Calculated properties

| Crystal | Symmetry | Case | experiment | Theory | Result |
|---|---|---|---|---|---|
| TiMoSiGe3 | C2 | biaxially strained by -2.25% in the (010) plane, cell otherwise fixed | - | HSE06 hybrid DFT | electronic DOS in a window of about ±0.2 eV centered on the Fermi energy 0.206 states/eV per atom; strain energy per atom 23.00 meV atom⁻¹; average in-plane normal stress (+ tensile, − compressive) -11.94 GPa |
| CuLuSi | P63mc | biaxially strained by +3% in the (0001) plane, cell otherwise fixed | - | LDA (VWN) | electronic DOS in a window of about ±0.2 eV centered on the Fermi energy 0.189 states/eV per atom |
| Pt2ZnSi2 | C2/m | lattice parameters set to MgPt2Si2 values | - | DFT (PBEsol) | electronic DOS in a window of about ±0.2 eV centered on the Fermi energy 0.349 states/eV per atom; direction-averaged Drude plasma frequency 4.393 eV; orientation-averaged ρλ product 15.69 10⁻¹⁶ Ω m² |
| LaIrSiN | P4/nmm | - | - | LAK | electronic DOS in a window of about ±0.2 eV centered on the Fermi energy 0.257 states/eV per atom |
| Sc2SbS | P-6m2 | - | - | r2SCAN meta-GGA | electronic DOS in a window of about ±0.2 eV centered on the Fermi energy 0.470 states/eV per atom; Fermi velocity averaged over the Fermi surface 4.120 10⁵ m/s; direction-averaged Drude plasma frequency 3.219 eV; basal-plane Drude plasma energy ħω_p 3.355 eV; Drude plasma energy ħω_p along the c axis 2.930 eV; orientation-averaged ρλ product 20.97 10⁻¹⁶ Ω m² |
| GaMnGe | P4/nmm | (100) in-plane biaxial strain of -1.2% | unstrained GaMnGe (Cu2Sb type, P4/nmm): ordered moment 1.66 μB (for Mn, M(I) site) | DFT (PBEsol) | electronic DOS in a window of about ±0.2 eV centered on the Fermi energy 0.634 states/eV per atom; spin polarisation near the Fermi level -60.36 %; largest atomic spin magnetic moment 1.705 Bohr magnetons; strain energy per atom 2.169 meV atom⁻¹; average in-plane normal stress (+ tensile, − compressive) -2.309 GPa |
| Au6PdCd | I4/mmm | - | - | DFT (PBEsol) | electronic DOS in a window of about ±0.2 eV centered on the Fermi energy 0.347 states/eV per atom |
| AgIBr6 | Fm-3m | - | - | rMGGAC | electronic DOS in a window of about ±0.2 eV centered on the Fermi energy 0.109 states/eV per atom |
| Ni2BaAs2 | C2/m | - | Ni2BaAs2 (I4/mmm): plasma energy 4.67 eV (single crystal, in the basal plane, 300 K, reflectance) | DFT (PBEsol) | electronic DOS in a window of about ±0.2 eV centered on the Fermi energy 0.643 states/eV per atom; direction-averaged Drude plasma frequency 4.036 eV; orientation-averaged ρλ product 13.57 10⁻¹⁶ Ω m² |
| Nb3MoRu2 | Cmmm | -1.5% biaxial strain in the (001) plane | - | HSE06 hybrid DFT | electronic DOS in a window of about ±0.2 eV centered on the Fermi energy 0.432 states/eV per atom; strain energy per atom 12.33 meV atom⁻¹; average in-plane normal stress (+ tensile, − compressive) -8.155 GPa |
| Ru2Pt3 | R-3m | +2.4% biaxial strain in the (0001) plane | - | r2SCAN meta-GGA | electronic DOS in a window of about ±0.2 eV centered on the Fermi energy 1.119 states/eV per atom; strain energy per atom 28.77 meV atom⁻¹; average in-plane normal stress (+ tensile, − compressive) 12.19 GPa |
| WTi2Ge2Si4 | C222 | - | - | DFT-LDA | electronic DOS in a window of about ±0.2 eV centered on the Fermi energy 0.282 states/eV per atom |